We ran DFT-PBE on trigonal AlInN3Y [P3m1] and found that its static dielectric constant is 48.3.
When monoclinic Al5BP6 [Cm] is calculated with DFT-PBEsol, the static dielectric constant is 11.0.
We ran DFT-PBEsol on beta-N4Si3 (relaxed from P63/m) and found that its static dielectric constant is 8.2. When N4Si3 (P63/m) is measured, the static permittivity is 7.9 (β, ceramic, 298 K).
We ran DFT-PBEsol on monoclinic HfO2 [P2_1/c] (keeping the TiO2 lattice) and found that its static dielectric constant is 14.1. In the lab, unstrained HfO2 (phase not stated) shows a static permittivity of 25 (bulk value).
When MgTe [Fm-3m] is calculated with DFT-PBEsol, the static dielectric constant is 22.3. In the lab, MgTe (β, wurtzite, P63mc) shows a static permittivity of 6.1.
When rhombohedral MgO2Zn [R-3m] (under uniaxial strain of +3% in the [11-20] direction) is calculated with DFT-r2SCAN, the static dielectric constant is 18.0.
When rhombohedral CdCl2 [R-3m] (under uniaxial strain of -1% in the [11-20] direction) is calculated with PBE+D3(BJ), the static dielectric constant is 7.0.
When zinc-blende AlP [F-43m] (+1% biaxial strain in the (110) plane, other dimensions held) is calculated with DFT-PBEsol, the static dielectric constant is 10.7. As measured, unstrained AlP (F-43m) has a static permittivity of 9.8 (compilation).
When Si2N2O [Cmc21] (+3% uniaxial strain along [010], other dimensions held) is calculated with DFT-PBE, the static dielectric constant is 6.3. Measurements on unstrained Si2N2O (Cmc21) find a static permittivity of 4.8 (ceramic, at 10 GHz).
When zinc-blende InP [F-43m] is calculated with DFT-PBEsol (remark: doubtful), the static dielectric constant is 15.1. As measured, it has a static permittivity of 12.4 (cubic).
We ran DFT-PBEsol on dolomite-type B2BaO6Ti [R-3] ([0001] axis strained by +3%, remaining dimensions unchanged) and found that its static dielectric constant is 18.8. In the lab, unstrained B2BaO6Ti (R-3) shows a static permittivity of 11.5 (ceramic, microwave frequency).
We ran DFT-PBEsol on orthorhombic Al4As3Sb [Pmm2] (remark: doubtful) and found that its static dielectric constant is 12.3.